Calculated properties

DFT (PBEsol) predicts that La2TiCoO6 in No. 225 has a lattice constant a of 7.690 Å, a density of 7.019 g/cm³ and a mean distance to the nearest neighbour of 2.082 Å.
SevenNet-l3i5 (machine-learned potential) predicts that Ca6ZnCoTi2O12 in No. 155 has an elastic constant C44 of 40.53 GPa.
GFN1-xTB (tight binding) predicts that GeSi3 in P-6m2 (+1.5% biaxial strain in the (11-20) plane, other dimensions held) has a lowest optical phonon at the zone centre (negative if imaginary) of 62.57 cm⁻¹.
PET-OMat-S (machine-learned potential) predicts that hcp germanium (remark: without LO-TO splitting) has a top optical phonon of 111 cm⁻¹. Experimentally, Ge (P63/mmc) has a highest zone-centre phonon of 299.4 cm⁻¹ (nanostructure, doped, polarised micro-Raman at room temperature).
DFT (PBEsol) gives TaW4Mo3 in No. 65 (uniaxial [010] strain of +1%) a density of states within about 0.2 eV of the Fermi level of 0.462 states/eV per atom, an energy relative to the unstrained cell of 1.620 meV/atom and a uniaxial stress, positive in tension of 3.489 GPa.
WC predicts that ordered CdS0.5Se0.5 in No. 8 (ordered Cm structure with 56% unlike-atom pairs) has a volume of 26.6 Å³ per atom.
DFT (PBEsol) gives wurtzite CdS in P63mc (on the lattice of HgS) a theoretical band gap of 0.99 eV. In experiments on unstrained CdS (hexagonal, P63mc), the band gap is 2.42 eV.
DFT-LDA predicts that LiC in No. 71 (ε_biax = -0.75% in the (100) plane) has a volume of 10.9 Å³ per atom. As measured, unstrained LiC (Immm) has a volume of 11.99 Å³/atom (diffraction).
DFT (PBEsol) gives CuNi in P4/mmm a net moment of 0.23 μB per atom.
MACE-MPA-0 (machine-learned potential) predicts that a sheet of PdTaNbS6 (+1% biaxial strain in its plane) has an energy relative to the unstrained cell of 2.709 meV/atom and a mean in-plane stress, positive in tension of 1.274 N/m.
MACE-MPA-0 (machine-learned potential) gives TaCr5N6 in No. 12 a bulk modulus of 254 GPa.
r2SCAN meta-GGA gives β-silver selenide (ε_biax = -1.5% in the (001) plane) a lattice constant a of 4.383 Å, a lattice constant b of 6.962 Å, a lattice constant c of 7.880 Å, a density of 8.142 g/cm³, a mean distance to the nearest neighbour of 2.656 Å and a shortest distance from Ag to its first shell of neighbours of 2.645 Å. As measured, Ag2Se (P212121) has a = 4.336, b = 7.07, c = 7.774 Å (290 K, diffraction, on the paper's own axes). As measured, unstrained Ag2Se (α, orthorhombic, P212121) has a density of 8.24 g/cm³ (X-ray).
PET-OMAD-S (machine-learned potential) predicts that Ca2CdH6 in I4/mmm has a lowest optical phonon at the zone centre (negative if imaginary) of -305.4 cm⁻¹.
r2SCAN meta-GGA gives ZrSi3C2Ge2 in Pmm2 a density of states within about 0.2 eV of the Fermi level of 0.332 states/eV per atom.
rev-vdW-DF2 gives VPtS2Se2 in No. 156 a net moment of 0.19 μB per atom.
DFT-LDA gives 3R-tungsten disulfide (uniaxial [0001] strain of +1%) a hole mass (harmonic mean over directions) of 0.667 m_e, an energy relative to the unstrained cell of 0.210 meV/atom and a uniaxial stress, positive in tension of 0.383 GPa. When WS2 (single layer, P63/mmc) is measured, the hole mass is 0.4 m_e (monolayer, film, 110 K, ARPES).